Compound, Symmetry, System, Method, Remark, Mean atomic volume [Å³/atom], measured
Cu2BiMnSe4, #121, -, MACE-MPA-0 (machine-learned potential), -, 25.5, -
TiSn2PtSe8, #10, -, rev-vdW-DF2, doubtful: it relaxed to a cell whose proportions differ from the given one's by over 8%, 24.1, -
CsNO2, #152, -, PBEsol, -, 19.6, -
YPdAl5, #123, -, HSE06, -, 18.2, -
ordered Ga1.5Al0.5NAs, #6, -, PBEsol, -, 16.1, -
ZrN, #189, -, PBEsol, -, 12.9, ZrN (Fm-3m): volume = 11.99 Å³/atom (diffraction)
In6WO12, R-3, +1.5% biaxial strain in the (11-20) plane, r2SCAN, -, 12.6, unstrained In6WO12 (R-3): volume = 12.19 Å³/atom (diffraction)
PtSn4, Ccce, +1% uniaxial strain along [100], HSE06, -, 23.7, unstrained PtSn4 (Ccce): volume = 23.39 Å³/atom (diffraction)